DFT results

Calculations on willemite-II Si3N4 (I-43d) with CHGNet 0.3.0 (machine-learned potential) yield a transverse elastic wave velocity in the polycrystal of 6.008 km s⁻¹ and a θ$_D$ from the mean sound velocity of 931.3 K. Measurements on Si3N4 (phase not stated) find a transverse speed of sound of 6.25 km/s (approximate) and a Debye temperature of 1150 K. With GGA-PBE, we obtain for Al$_3$As$_2$Sb (P3m1, #156) a transverse elastic wave velocity in the polycrystal of 3.040 km s⁻¹ and a θ$_D$ from the mean sound velocity of 340.8 K. Calculations on zincblende SiC with MEAM (force field) yield a transverse elastic wave velocity in the polycrystal of 6.388 km s⁻¹ and a θ$_D$ from the mean sound velocity of 969.9 K. Experiment gives SiC (F-43m) a Debye temperature of 1200 K (3C, quoted as acoustic-phonon Debye temperature, approximate). Experiment gives SiC (phase not stated) a transverse speed of sound of 7.3 km/s. Calculations on ordered Sn$_{0.5}$Si$_{0.5}$C (P3m1, #156) with GGA-PBEsol yield a transverse elastic wave velocity in the polycrystal of 4.643 km s⁻¹ and a θ$_D$ from the mean sound velocity of 649.9 K. Calculations on MgZnW2O8 (P2) with GGA-PBE yield a transverse elastic wave velocity in the polycrystal of 2.740 km s⁻¹ and a θ$_D$ from the mean sound velocity of 406.5 K. Calculations on ordered Ta$_{0.5}$Nb$_{0.5}$ (Cmmm, #65) with r²SCAN yield a transverse elastic wave velocity in the polycrystal of 1.972 km s⁻¹ and a θ$_D$ from the mean sound velocity of 252.6 K. Experiment gives Ta0.5Nb0.5 (alloy, Im-3m) a Debye temperature of 239 K (calorimetric, T³ term of normal-state heat capacity). With GGA-PBE, we obtain for CuPt-ordered Ga$_{0.5}$Al$_{0.5}$As (R3m, #160) a transverse elastic wave velocity in the polycrystal of 3.047 km s⁻¹ and a θ$_D$ from the mean sound velocity of 350.4 K. With GGA-PBEsol, we obtain for Al4PAs3 (Pmm2) a transverse elastic wave velocity in the polycrystal of 3.479 km s⁻¹ and a θ$_D$ from the mean sound velocity of 409.7 K. With DFT-LDA, we obtain for wurtzite Si$_{0.5}$Ge$_{0.5}$ a transverse elastic wave velocity in the polycrystal of 3.822 km s⁻¹ and a θ$_D$ from the mean sound velocity of 457.1 K. Calculations on Lu$_2$ScAlO$_6$ (R3, #146) with MACE-MPA-0 (machine-learned potential) yield a transverse elastic wave velocity in the polycrystal of 3.352 km s⁻¹ and a θ$_D$ from the mean sound velocity of 488.2 K. With GGA-PBEsol, we obtain for B$_2$Al$_2$N$_3$P (Pm, #6) a transverse elastic wave velocity in the polycrystal of 5.895 km s⁻¹ and a θ$_D$ from the mean sound velocity of 914.7 K. With GGA-PBE, we obtain for Pb$_3$Sn$_2$S$_2$Se$_3$ (R3m, #160) a transverse elastic wave velocity in the polycrystal of 1.486 km s⁻¹ and a θ$_D$ from the mean sound velocity of 162.5 K. Calculations on Ta$_2$NbC$_3$ (C2/c, #15) with PET-OMat-S (machine-learned potential) yield a transverse elastic wave velocity in the polycrystal of 3.793 km s⁻¹ and a θ$_D$ from the mean sound velocity of 559.5 K. With GGA-PBE, we obtain for BaTiO$_2$S (Pm, #6) a transverse elastic wave velocity in the polycrystal of 2.526 km s⁻¹ and a θ$_D$ from the mean sound velocity of 316.4 K. With r²SCAN, we obtain for ordered Ga$_{0.25}$Al$_{0.75}$As$_{0.75}$Sb$_{0.25}$ (R3m, #160) a transverse elastic wave velocity in the polycrystal of 3.122 km s⁻¹ and a θ$_D$ from the mean sound velocity of 355.6 K. Calculations on B$_5$P$_3$N$_2$ (R3m, #160) with GFN1-xTB (tight binding) yield a transverse elastic wave velocity in the polycrystal of 7.029 km s⁻¹ and a θ$_D$ from the mean sound velocity of 1091 K. With PET-OMat-S (machine-learned potential), we obtain for BC8 C a transverse elastic wave velocity in the polycrystal of 12.22 km s⁻¹ and a θ$_D$ from the mean sound velocity of 2223 K. In the lab, C (Fd-3m) shows a transverse speed of sound of 12.35 km/s (295 K, Voigt-Reuss-Hill average of measured elastic constants). In the lab, C (diamond, Fd-3m) shows a Debye temperature of 2230 K. With r²SCAN, we obtain for ZrGeO$_4$ (Cmmm, #65) a transverse elastic wave velocity in the polycrystal of 4.508 km s⁻¹ and a θ$_D$ from the mean sound velocity of 670.5 K. Calculations on wurtzite InAs (P63mc) with GGA-PBEsol yield a transverse elastic wave velocity in the polycrystal of 2.132 km s⁻¹ and a θ$_D$ from the mean sound velocity of 232.8 K. Experimentally, InAs (F-43m) has a transverse speed of sound of 2.35 km/s and a Debye temperature of 249 K (bulk value). Calculations on A15 Ta$_3$Si (Pm$\bar{3}$n, #223) with GGA-PBEsol (remark: doubtful) yield a transverse elastic wave velocity in the polycrystal of 2.431 km s⁻¹ and a θ$_D$ from the mean sound velocity of 319.7 K. Calculations on ordered Mg$_{0.75}$Zn$_{0.25}$O (P4/mmm, #123) with optB88-vdW yield a transverse elastic wave velocity in the polycrystal of 5.066 km s⁻¹ and a θ$_D$ from the mean sound velocity of 780.2 K. Calculations on ordered Sn$_{0.5}$Ge$_{0.5}$ (P6$_3$/mmc, #194) with GGA-PBE yield a transverse elastic wave velocity in the polycrystal of 1.569 km s⁻¹ and a θ$_D$ from the mean sound velocity of 179.6 K. With GGA-PBE, we obtain for VO$_2$ (P2$_1$/c, #14) a transverse elastic wave velocity in the polycrystal of 4.461 km s⁻¹ and a θ$_D$ from the mean sound velocity of 704.3 K. Measurements on VO2 (P21/c) find a Debye temperature of 700 K (calorimetric, from heat capacity at 50-100 K, vacuum adiabatic calorimetry). With EDIP (force field), we obtain for Si-XII (remark: doubtful: it relaxed to a cell whose proportions differ from the given one's by over 8%) a transverse elastic wave velocity in the polycrystal of 2.213 km s⁻¹ and a θ$_D$ from the mean sound velocity of 283.5 K. Experimentally, Si (Fd-3m) has a transverse speed of sound of 5.35 km/s (298 K, isotropic average from elastic moduli) and a Debye temperature of 630 K.